First-principles data

## Mo1 Te2, isolated sheet, +0.5% in-plane biaxial strain
LDA results
reciprocal of the direction-averaged inverse hole effective mass: 0.662 mₑ
total energy per atom referenced to zero strain: 0.643 meV per atom
average in-plane stress (tensile positive): 0.575 N/m

## tetragonal O10 Ti2 Zr3 (I4/mmm), at 1.5 gigapascals
PET-OMat-S (machine-learned potential) results
atomic volume: 10.4 Å3/atom

## monoclinic C3 Si2 Sn1 (Cm)
rSCAN results
electronic density of states near the Fermi level (within about 0.4 eV): 0.217 states/eV per atom

## rhombohedral B1 Ga1 O3 (R-3c), constrained to the AlBO3 lattice
PBEsol results
remark: without LO-TO splitting
highest-frequency Γ mode without LO–TO splitting: 1316 cm-1

## BaSrZr2O6 (P4/mmm), +2% biaxial strain in the (001) plane
r2SCAN results
remark: doubtful
reciprocal of the direction-averaged inverse hole effective mass: 1.324 mₑ

## tetragonal F8 Mg1 V2 (I4/mmm)
r2SCAN results
largest atomic spin magnetic moment: 1.900 μB

## orthorhombic Mo2 Si4 Ti1 Zr1 (Pmm2), uniaxial [001] strain of +2%, laterally clamped
LAK results
electronic density of states near the Fermi level (within about 0.2 eV): 0.527 states/eV per atom

## monoclinic Si4 Ta1 W1 (C2/m), +1.2% (010) biaxial strain
rev-vdW-DF2 results
electronic density of states near the Fermi level (within about 0.2 eV): 0.257 states/eV per atom

## rhombohedral Bi1 Li2 Nb1 O6 (R-3), +1.5% uniaxial strain parallel to [0001]
PBE results
theoretical band gap Eg: 1.43 eV

## Na3Li4VO6 (R3)
PBE+U results
net magnetization: 0.00 μB per atom

## tetragonal Cu1 In1 Sn1 (I4mm)
PBEsol results
atomic volume: 20.1 Å3/atom

## trigonal Cu1 Pt1 (P3m1)
r2SCAN results
a-axis length: 2.706 Å
lattice parameter c: 12.92 Å
mass per unit volume: 15.72 g/cc
average nearest-neighbor distance: 2.589 Å
minimum nearest-neighbour distance for Pt: 2.629 Å
experimental value: Cu1 Pt1 (hongshiite, R-3m): density = 15.75 g/cm³

## Ti2Nb3CrN6 (Cm)
PET-OMat-S (machine-learned potential) results
atomic volume: 10.2 Å3/atom

## orthorhombic Br1 Cl5 Ru2 (Amm2), -1.5% (001) biaxial strain
rev-vdW-DF2 results
remark: doubtful
total energy per atom referenced to zero strain: 2.551 meV per atom

## orthorhombic Cr1 Mo1 N2 (Pmm2), -1.5% biaxial strain in (001), no Poisson relaxation
r2SCAN results
theoretical band gap Eg: 0.00 eV

## rhombohedral Fe3 Na3 O8 Pt1 (R-3m)
PBE results
remark: not the ground state; doubtful: the cells may be in different spin or electronic states, so their differences needn't come from the stated change
net magnetization: 0.94 μB per atom

## theta-TaN (P-6m2), -1.2% biaxial strain in the (0001) plane
MACE-MPA-0 (machine-learned potential) results
lowest Γ-point phonon frequency excluding acoustic modes (imaginary reported as negative): 426.9 cm-1

## LuTaO4 (R-3m)
PBE0@PBE results
theoretical band gap Eg: 5.28 eV

## rhombohedral In1 Te3 (R3m)
PBEsol+SOC results
electronic density of states near the Fermi level (within about 0.2 eV): 0.586 states/eV per atom
average Fermi velocity: 5.260 10⁵ m/s

## L12 Au3Ni (Pm-3m), at 4 gigapascals
PBE results
average Fermi velocity: 4.627 10⁵ m/s

## triclinic Ba4 Hf3 S12 Zr1 (P-1), -3% uniaxial strain parallel to [001]
PET-OMat-S+D3(BJ) (machine-learned potential) results
total energy per atom referenced to zero strain: 8.127 meV per atom
uniaxial tensile stress (negative in compression): -3.716 GPa

## orthorhombic Bi1 Cu6 In1 (Pmm2)
r2SCAN results
atomic volume: 14.9 Å3/atom

## trigonal Al1 Ga2 N1 P2 (P3m1), -1% (11-20) biaxial strain
PBEsol results
relative change in the (11-20) interplanar spacing: 0.786 %

## trigonal Al1 C3 Hf2 W2 (P-3m1), +3% biaxial strain in (0001), no Poisson relaxation
SevenNet-l3i5 (machine-learned potential) results
total energy per atom referenced to zero strain: 28.55 meV per atom
avg. in-plane stress (+ = tension): 10.91 GPa

## S1 Se1 Ti1, isolated sheet, +2% in-plane biaxial strain
PET-OMat-S (machine-learned potential) results
remark: without LO-TO splitting
highest-frequency Γ mode without LO–TO splitting: 341 cm-1

## cubic Sn1 Ti3 (Pm-3m)
PBE results
compression modulus: 114 GPa

## α-GeSe (Pnma)
rev-vdW-DF2 results
a-axis length: 11.02 Å
length of lattice vector b: 3.888 Å
lattice parameter c: 4.404 Å
mass per unit volume: 5.335 g/cc
average nearest-neighbor distance: 2.588 Å
minimum nearest-neighbour distance for Ge: 2.588 Å
experimental value: a = 10.79, b = 3.82, c = 4.38 Å (diffraction, on the paper's own axes), density = 5.6 g/cm³

## rhombohedral As1 Bi1 Se2 Te1 (R3m), constrained to the BiSbSe2Te lattice
PBE0@PBE results
theoretical band gap Eg: 1.25 eV

## monoclinic Cd2 Mn3 O8 (C2/m)
PBEsol+U results
net magnetization: 0.69 μB per atom

## corderoite (Hg3S2Cl2) (I213), at 2 GPa
r2SCAN results
atomic volume: 24.9 Å3/atom
experimental value: Hg3S2Cl2 (I213) at ambient pressure: volume = 25.52 Å³/atom (diffraction)

## orthorhombic Ag1 Mo2 Pt1 (Pmm2)
PBEsol results
electronic density of states near the Fermi level (within about 0.2 eV): 0.573 states/eV per atom

## Rb2InGaSe4 (I-42m)
mBJ results
electron band mass: 0.46 mₑ